Simulation summary

NiCoB [Ima2] by DFT-r2SCAN → density of states within about 0.2 eV of the Fermi level 0.702 states/eV per atom, spin polarisation near the Fermi level -51.72 %, largest spin moment on one atom 1.285 μB
InGaSe2, sheet, -1.5% biaxial strain in its plane by rev-vdW-DF2 → calculated band gap 1.56 eV
MoNbN₂ [P6̄m2], under biaxial strain of -1% in the (0001) plane by DFT-PBE → volume 10.3 Å³/atom
MoWO₆ [Cmcm], under biaxial strain of -3% in the (001) plane by SevenNet-l3i5 (machine-learned potential) → energy relative to the unstrained cell 31.70 meV/atom, mean in-plane stress, positive in tension -12.61 GPa
NiFeMn [I4mm] by revTPSS (remark: doubtful) → density of states within about 0.2 eV of the Fermi level 1.111 states/eV per atom, mean Fermi velocity 2.837 10⁵ m/s, spin polarisation near the Fermi level -17.73 %, largest spin moment on one atom 1.929 μB
AgAs₂ [I4/mcm] by DFT-PBE → formation energy 0.27 eV/atom
Ge₂N₂O [Cmc2₁] by DFT-PBE → lattice constant a 9.433 Å, lattice constant b 5.839 Å, lattice constant c 5.178 Å, density 4.408 g/cm³, mean distance to the nearest neighbour 1.805 Å, shortest distance from Ge to its first shell of neighbours 1.781 Å [measured: a = 9.312, b = 5.755, c = 5.105 Å (time-of-flight neutron diffraction, on the paper's own axes)]
MoSiC₂ [P3m1], under biaxial strain of +1.6% in the (0001) plane by DFT-PBEsol → density of states within about 0.2 eV of the Fermi level 0.304 states/eV per atom, mean Fermi velocity 3.405 10⁵ m/s
zinc-blende ZnS, under biaxial strain of -2% in the (111) plane by WC → lowest optical phonon at the zone centre (negative if imaginary) 298.9 cm⁻¹
wurtzite SiGe [P6₃mc] by DFT-HSE06 → calculated smallest direct gap 1.143 eV
CdHgSe₂ [P3m1], at 3 GPa by DFT-HSE06 → calculated band gap 0.31 eV
CoGd₄Mg [F4̄3m] by PBE+U → volume 27.2 Å³/atom
PaYO₄ [I4₁/amd] by MACE-MPA-0+D3(BJ) (machine-learned potential) → shear modulus (Hill average) 75.69 GPa, Young's modulus (Hill average) 202.1 GPa, elastic constant C11 388.9 GPa, elastic constant C12 100.5 GPa, elastic constant C13 110.0 GPa, elastic constant C33 423.0 GPa
SnSiS₄ [P2/m] by DFT (LDA) → calculated smallest direct gap 0.963 eV
GaAlP2 [R3m], -2.25% biaxial strain in the (11-20) plane by DFT (LDA) → energy relative to the unstrained cell 12.12 meV/atom, mean in-plane stress, positive in tension -4.321 GPa
ReMgSrBaO₆ [F4̄3m], +1.5% strain along [001], no Poisson relaxation by PET-OMat-S (machine-learned potential) → energy relative to the unstrained cell 1.789 meV/atom, uniaxial stress, positive in tension 2.796 GPa
MnTiSi₂ [P2₁] by DFT-PBEsol → formation energy -0.53 eV/atom
zirconium titanate [Cmmm], +1.6% (100) biaxial strain, out-of-plane dimension fixed by DFT-PBEsol → energy relative to the unstrained cell 9.530 meV/atom, mean in-plane stress, positive in tension 8.437 GPa
Gd₂Mg₃Ca₃ [R3̄m] by PET-OMat-S (machine-learned potential) → volume 32.3 Å³/atom
Ag₂K₂SeTe [P4mm] by PBE+D3 → elastic constant C33 42.96 GPa, elastic constant C44 8.33 GPa, Poisson's ratio (Hill average) 0.311, longitudinal speed of sound in a polycrystal 2.846 km/s, transverse speed of sound in a polycrystal 1.491 km/s, elastic Debye temperature 162.9 K
NbCrS₄ [P6̄m2], under biaxial strain of +1% in the (0001) plane by LDA (VWN) (remark: doubtful) → density of states within about 0.2 eV of the Fermi level 0.527 states/eV per atom
InGa3N4 [P-4m2], -1.2% biaxial strain in the (001) plane by DFT-PBEsol → lattice constant a 3.216 Å, lattice constant c 9.415 Å, density 6.479 g/cm³, mean distance to the nearest neighbour 1.972 Å, shortest distance from N to its first shell of neighbours 1.946 Å, longest distance from N to its first shell of neighbours 2.125 Å
Zr₂BiNaO₆ [R3], under biaxial strain of +2% in the (101̄0) plane by r2SCAN+D3(BJ)-ATM → calculated smallest direct gap 3.913 eV
W2Mn3Si [P63/mmc], -3.6% uniaxial strain along [0001] by DFT-PBEsol → volume 12.2 Å³/atom